Calculated properties

VPd3 (Pm-3m, cubic), nickel on the palladium site, 1 out of 24 by r2SCAN+rVV10 (remark: doubtful) -> M_tot per cell 10.55 μB
(110) Ca5Zn4Ge surface (P4/mmm, tetragonal), 10.1 Å slab by BEEF-vdW -> density of states N(E) averaged over approximately E_F ± 0.2 eV 0.775 states/eV per atom
K2VBr6 (Fm-3m, cubic) by PET-OMat-S (machine-learned potential) -> polycrystalline longitudinal sound velocity 2.219 km/s, polycrystalline shear wave velocity 1.064 km/s, θ_D from elastic constants 111.7 K
(100) Ni8SnAs2 surface (P-1, triclinic), 12.3 Å slab by PET-OMat-S (machine-learned potential) -> surface energy per unit area 1.30 J m-2
Ti5As2S (Pbam, orthorhombic) by PBEsol -> density of states N(E) averaged over approximately E_F ± 0.4 eV 0.762 states/eV per atom
YScMn2CSi2 (Cm, monoclinic), nickel on the manganese site (site 1 of 2), 1 out of 8 by PET-OMat-S (machine-learned potential) -> ΔE_sub -0.11 eV
MnFe4PtNi2 (Cm), (010) surface, 4.1 Å film by HSE06 -> density of states N(E) averaged over approximately E_F ± 0.2 eV 0.192 states/eV per atom, electron spin polarization in an energy window around E_F -0.37 %, maximum atom-resolved spin moment 4.312 μB
LaYP2 (P4/mmm, tetragonal), neutral phosphorus vacancy (next to 4 La and 2 Y), 32-atom host supercell, chemical potentials taken from the elemental phases by N12 (remark: doubtful: it includes the strain energy of another functional's geometry) -> defect formation enthalpy ΔH_f 2.71 eV
HfCo6Ga5 (Cmmm), (010) surface, 12.2 Å film by HISS (remark: doubtful) -> electron work function 4.51 eV
(100) KHBr2 surface (I4/mcm, tetragonal), 10.9 Å slab by HSE06 -> electron affinity (EA) 1.80 eV
TaRu (Cmmm, orthorhombic) by PBEsol -> atomic volume 15.5 Å³ per atom; vs lab value: TaRu (P4/mmm): volume = 15.79 Å³/atom (diffraction)
Hf3TiN (Amm2, orthorhombic) by HSE06 (remark: doubtful: it includes the strain energy of another functional's geometry) -> energy relative to the composition-weighted average of Ti4N and Hf4N in their Cmmm forms 35.43 meV/atom
(110) Co4Zn surface (I4/m, tetragonal), 7.8 Å slab by MACE-MPA-0 (machine-learned potential) -> surface energy per unit area 2.33 J m-2
HfAuAl (P-6m2, hexagonal), neutral aluminum vacancy, simulation box of 36 atoms by WC (remark: doubtful) -> density of states N(E) averaged over approximately E_F ± 0.4 eV 0.550 states/eV per atom
CaMgIn (Pnma, orthorhombic), neutral calcium vacancy, simulation box of 24 atoms by MS-B86bl -> density of states N(E) averaged over approximately E_F ± 0.4 eV 0.609 states/eV per atom
ordered InGa0.5Al0.5O3 (R-3, rhombohedral) by SevenNet-0 (machine-learned potential) -> C44 60.58 GPa, ν (Hill average) 0.274, polycrystalline longitudinal sound velocity 6.070 km/s, polycrystalline shear wave velocity 3.385 km/s, θ_D from elastic constants 504.8 K
(100) BeCu2Br4 surface (I-42m, tetragonal), 5.6 Å slab by HSE06 -> theoretical direct band gap 4.139 eV
rock-salt InP, sulfur on the phosphorus site, 1 out of 16 by PET-OMAD-S (machine-learned potential) -> ΔE_sub -1.30 eV
(100) V7Ru surface (I4/mmm, tetragonal), 10.5 Å slab by AM05 -> electron work function 4.28 eV
ZrPdSb (Pnma, orthorhombic), neutral palladium-on-zirconium antisite defect, 24-atom host supercell, chemical potentials taken from the elemental phases by r2SCAN+SOC (remark: doubtful: it includes the strain energy of another functional's geometry) -> defect formation enthalpy ΔH_f 1.25 eV
ordered Ba1.5Sr0.5SnO4 (Cm, monoclinic) by rigid-ion Morse (force field) (remark: doubtful) -> incompressibility 102 GPa
(11-20) TlCrOsO6 surface (P312, trigonal), 5.1 Å slab by PBEsol+SOC -> surface energy per unit area -0.04 J m-2
Pt5NiCu6 (Immm, orthorhombic), neutral nickel-on-platinum antisite defect (site 1 of 3), 36-atom host supercell, chemical potentials taken from the elemental phases by WC (remark: doubtful: it includes the strain energy of another functional's geometry) -> defect formation enthalpy ΔH_f 0.36 eV
(110) MnFeAl2 surface (Fm-3m, cubic), 4.1 Å slab by rev-vdW-DF2+SOC -> density of states N(E) averaged over approximately E_F ± 0.2 eV 0.648 states/eV per atom, maximum atom-resolved spin moment 2.744 μB, maximum absolute m_orb over all atomic sites 0.053 μB
Sc4C2SbTe (P-6m2, hexagonal), neutral antimony-on-scandium antisite defect (site 2 of 2), simulation box of 32 atoms by r²SCAN -> average outward movement of the atoms coordinating the defect site 0.070 angstrom, largest displacement of a host atom 0.131 angstrom
Ge4SiC (I-4m2, tetragonal), aluminum on the germanium site (next to 2 C and 2 Ge), 1 out of 20 by HSE06 -> density of states N(E) averaged over approximately E_F ± 0.4 eV 0.103 states/eV per atom
TiCu2Ga (Fm-3m), (110) surface, 4.2 Å film by HSE06 -> density of states N(E) averaged over approximately E_F ± 0.2 eV 0.626 states/eV per atom
(100) Cu8Ge surface (I4/mmm, tetragonal), 15.3 Å slab by HSE06 -> theoretical bandgap energy 0.00 eV
LiBaP (P63/mmc, hexagonal) by r²SCAN -> length of lattice vector a 4.509 angstrom, cell length c 8.723 angstrom; vs lab value: a = 4.5, c = 8.605 Å (diffraction cell quoted from ICSD 416890)
ZrOsAs (P-62m, hexagonal) by r²SCAN -> density of states N(E) averaged over approximately E_F ± 0.2 eV 0.587 states/eV per atom
(100) MgZr3N4 surface (I4/mmm, tetragonal), 11.3 Å slab by HSE06 -> theoretical bandgap energy 0.00 eV
BaNiO3 (P63mc, hexagonal), tantalum on the nickel site, 1 out of 6 by HSE06 (remark: doubtful) -> theoretical largest E_g near the Fermi energy 1.573 eV